First-principles data

| Formula | Space group | Case | Functional | Remark | Result | experiment |
|---|---|---|---|---|---|---|
| cubic AlP(110) | - | d_slab = 13.6 Å | PBE+D3(BJ) | doubtful: it includes the strain energy of another functional's geometry | γ_surf 1.17 J/m² | - |
| B3 AlAs(110) | - | d_slab = 6.0 Å | HSE06@PBE | - | computed min. direct gap 1.221 eV | bulk AlAs (zincblende, F-43m): smallest direct gap 3.14 eV (300 K, transmission) |
| rock-salt NbC | Fm-3m | - | WC | - | atomic volume 11.1 Å³ per atom | volume 11.16 Å³/atom (diffraction) |
| Ag | - | (111) film, thickness ~10 Å, Al replacing the outermost Ag atoms | PBEsol | - | work function Φ 4.34 eV | - |
| zinc-blende CdTe | F-43m | (110) surface, 11.4 Å film | HSE06@PBE | - | ionization potential (IP) 5.63 eV | ionisation energy 5.8 eV ((110) face) |
| AuSb2 | Pa-3 | Sn substituting for Sb, 12.5% Sn | PBEsol | - | unit cell dimension a 6.660 Å; average nearest-neighbor distance at the 4-coordinate dopant site 2.789 Å; relative change in volume per atom -0.503 % | - |
| ScIn2GaO6 | R3 | - | SevenNet-l3i5 (machine-learned potential) | - | shear modulus (VRH average) 65.08 GPa; polycrystalline Young's modulus (Hill) 172.8 GPa; C11 279.3 GPa; C12 148.0 GPa; C13 109.7 GPa; C33 227.7 GPa | - |
| Pb5CdS5Te | P1 | - | PBE | - | computed widest DOS gap near the Fermi level EF 0.944 eV; computed HOMO-LUMO energy gap ΔEHL 0.944 eV | - |
| GeSi3C | P1 | S_C center (next to 3 Ge and 1 Si), 1/6 substitution | r2SCAN | doubtful: it includes the strain energy of another functional's geometry | substitution energy E_sub -0.15 eV | - |
| In4GaAlP6 | Cm | - | PBE | - | average bond length from P to its 4 closest atoms 2.515 Å | - |
| CsTlClI | P4mm | - | LDA | doubtful: it includes the strain energy of another functional's geometry | ΔEf -1.43 eV/atom | - |
| GeTeSe | - | sheet | PBE | - | unit cell dimension a 3.716 Å; lattice parameter b 6.537 Å; average nearest-neighbor distance 2.674 Å; thickness t measured between outermost atomic centres 3.534 Å; average bond length from Te to its 3 closest atoms 2.793 Å | - |